Formula, Space group, Case, experiment, Functional, Remark, Atomic volume [A^3/atom]
AuLa3N3, "P4/mmm, no. 123", +1.5% uniaxial strain along [100], -, DFT (r2SCAN), -, 18.6
15R-ZnS, R3m, -, "volume 19.85 Å³/atom (15-layer polytype, diffraction)", PET-OMat-S+D3(BJ) (machine-learned potential), -, 19.5
AgAlSnSe4, I-4, -, -, DFT (r2SCAN), -, 27.4
AlCuZr, "P-62m, no. 189", -, -, DFT-PBEsol, -, 16.2
GaCo2Sc3, "P4/mmm, no. 123", spins alternating (100) planes, -, DFT-PBEsol, -, 15.8
Ni4In, "Immm, no. 71", spins alternating (010) planes, -, DFT (r2SCAN), -, 12.3
MnRu2Ga, R-3m, +1.5% biaxial strain in the (10-10) plane, -, hybrid DFT (HSE06), -, 13.7
ZrNbN2, "C2/m, no. 12", -, -, DFT-PBEsol, -, 11.1
Sn3SiS4Se4, "P2/m, no. 10", -, -, rev-vdW-DF2, -, 23.7
CuNi2, "P-3m1, no. 164", -1.5% biaxial strain in the (0001) plane, -, PET-OMat-S (machine-learned potential), -, 10.8
SrAgZn, P-62m, -, -, HSE12s, -, 26.1
Mo6Ta, "Fmmm, no. 69", -, -, hybrid DFT (HSE06), -, 15.7
TlWOCl4, "C2/m, no. 12", -, -, r²SCAN+rVV10, "doubtful: the cells may be in different spin or electronic states, so their differences needn't come from the stated change", 22.8
InPd6, "R-3, no. 148", -, -, HISS, -, 15.7
LaSH, "P-6m2, no. 187", at 6 GPa, -, DFT (r2SCAN), -, 17.2
CrCa2P3, "P-1, no. 2", -2% biaxial strain in the (001) plane, -, hybrid DFT (HSE06), -, 19.8
AsF4, "P1, no. 1", -, -, PET-MAD-S 1.6+D3(BJ) (machine-learned potential), -, 14.0
InSeCl7, "P1, no. 1", -, -, r²SCAN+D3(BJ), -, 28.1
TaSn4S7Se3, P3m1, -, -, r²SCAN+D3(BJ), -, 23.1
Ga4P3As, "I-42m, no. 121", -, -, DFT (LDA), -, 20.6
Co4Nb3TaP4, "Pm, no. 6", -, -, DFT-PBEsol, -, 12.4
CoMgK2H6, "P-3m1, no. 164", -, -, r²SCAN+rVV10, -, 13.6
SnGaKS4, "I-4, no. 82", -, -, SCAN, -, 28.1
AlPt2, "P63/mmc, no. 194", -, -, hybrid DFT (HSE06), -, 14.7